{"compound": "Mg3ZnO4", "space_group": "Pm-3m", "system": "at 10 GPa", "method": "rigid-ion Morse (force field)", "average volume per atom [Å³/atom]": 9}
{"compound": "Cs3Ag2Cl", "space_group": "P4/mmm", "method": "SevenNet-l3i5 (machine-learned potential)", "average volume per atom [Å³/atom]": 43}
{"compound": "cubic V", "space_group": "No. 229", "observed": "volume = 13.85 Å³/atom (diffraction)", "method": "rSCAN", "average volume per atom [Å³/atom]": 13}
{"compound": "orthorhombic Cu₂GeSe₃", "system": "biaxially strained by -1% in the (010) plane", "observed": "unstrained Cu2GeSe3 (Cc): volume = 21.48 Å³/atom (293 K, diffraction)", "method": "DFT (r2SCAN)", "average volume per atom [Å³/atom]": 21}
{"compound": "RbYS2", "space_group": "P63/mmc", "observed": "RbYS2 (R-3m): volume = 26.95 Å³/atom (302 K, diffraction)", "method": "PET-OMat-S (machine-learned potential)", "average volume per atom [Å³/atom]": 28}
{"compound": "trigonal BiCdF₆Li", "space_group": "No. 143", "method": "DFT (r2SCAN)", "average volume per atom [Å³/atom]": 12}
{"compound": "tetragonal CSi₇", "space_group": "No. 121", "system": "at 10 GPa", "method": "DFT (r2SCAN)", "average volume per atom [Å³/atom]": 16}
{"compound": "tetragonal HfMoSn", "space_group": "No. 107", "method": "optB88-vdW", "average volume per atom [Å³/atom]": 20}
{"compound": "ScSb", "space_group": "P63/mmc", "observed": "ScSb (Fm-3m): volume = 24.87 Å³/atom (diffraction)", "method": "r2SCAN+rVV10", "average volume per atom [Å³/atom]": 26}
{"compound": "monoclinic ClHfS₂Tl", "space_group": "No. 11", "system": "+1.5% uniaxial deformation along [010]", "method": "PET-OMAD-S (machine-learned potential)", "average volume per atom [Å³/atom]": 26}
{"compound": "rhombohedral CaIn₂O₆Sn", "space_group": "No. 146", "system": "at 6 GPa", "method": "hybrid DFT (HSE06)", "average volume per atom [Å³/atom]": 13}
{"compound": "monoclinic I₇InPbSn", "space_group": "No. 8", "method": "DFT (LDA)", "average volume per atom [Å³/atom]": 36}